Computed values

| Compound | Symmetry | Case | Method | Remark | Result | expt. |
|---|---|---|---|---|---|---|
| hexagonal BP2Ti6 | P-62m, hexagonal | - | GGA-PBEsol | without LO-TO splitting | highest optical phonon frequency at Γ 617 cm^-1 | - |
| tetragonal AlCuPt2 | I4/mmm, tetragonal | - | DFT-LDA | - | cell volume per atom 13.3 Å³/atom | - |
| CsLiGeF6 | P312 | +3% biaxial strain in the (0001) plane, other dimensions held | GGA-PBEsol | without LO-TO splitting | highest optical phonon frequency at Γ 574 cm^-1 | - |
| tetragonal O6RuSr2Zn | I4/m, tetragonal | - | HSE | - | maximum site-projected spin moment 1.165 μB | - |
| tetragonal Ag4In2Sc5Ti | I4/mmm, tetragonal | - | SevenNet-0 (machine-learned potential) | doubtful: it relaxed to a cell whose proportions differ from the given one's by over 8% | arithmetic mean of the Voigt and Reuss shear moduli 13.20 GPa; VRH-averaged elastic modulus E 37.52 GPa; Γ-point frequency of the computational cell's topmost phonon branch 223.6 cm^-1; ΔH_mix relative to InSc3Ag2 (P4/mmm) and InTi3Ag2 (P4/mmm) 8.115 meV atom⁻¹; Poisson's ratio from the Hill-averaged bulk and shear moduli 0.421; polycrystalline longitudinal sound velocity 3.940 km/s | - |
| monoclinic Ba4NiPt | P2/m, monoclinic | - | MGGAC | - | calculated energy gap 0.00 eV | - |
| orthorhombic Mo2W | Cmme, orthorhombic | - | GGA-PBEsol | doubtful | resistivity ρ at 300 K 6.0 uOhm cm | - |
| tetragonal InTa3 | P4/mmm, tetragonal | - | r²SCAN | - | length of lattice vector a 3.432 Å; lattice constant c 6.353 Å; calculated density 14.59 g/cm3; average nearest-neighbour interatomic distance 2.868 Å; minimum distance from In to any other atom 2.971 Å | - |
| wurtzite zinc monoxide | - | +1.6% (10-10) biaxial strain | r²SCAN | - | cell volume per atom 12.0 Å³/atom | unstrained ZnO (P63mc): volume = 11.90 Å³/atom (293 K, diffraction) |
| BeO | P42/mnm | +1% biaxial strain in the (110) plane | r²SCAN | - | strain perpendicular to the (110) plane -0.507 % | - |
| orthorhombic lead tungsten oxide | Cmcm, orthorhombic | - | DSH | - | calculated E_g^dir 2.798 eV | PbWO4 (scheelite, I41/a): band gap = 3.9 eV |
| tetragonal CoTa2 | I4/mcm, tetragonal | +1% (110) biaxial strain | HSE | doubtful: the average over energy may be far from the value at the Fermi level itself, and can even change the other way | mean density of states in a window of roughly ±0.2 eV centred on E_F 0.654 states/eV per atom | - |
| MnGa2S2O2 | C2 | - | PBEsol+DMFT | not the ground state | calculated energy gap 2.70 eV | - |
| hexagonal Al3Sc4 | P6/mmm, hexagonal | - | GGA-PBEsol | without LO-TO splitting | highest optical phonon frequency at Γ 379 cm^-1 | - |
| SbOCl | P4/nmm | - | BLYP+D3 | - | enthalpy of formation -1.19 eV/atom | SbOCl (monoclinic, P21/c): formation enthalpy = -374 kJ/mol, or -1.29 eV/atom |
| trigonal CaMg2Sb2 | P-3m1, trigonal | +2% (0001) biaxial strain | HSE06@PBE | - | calculated E_g^dir 1.563 eV | - |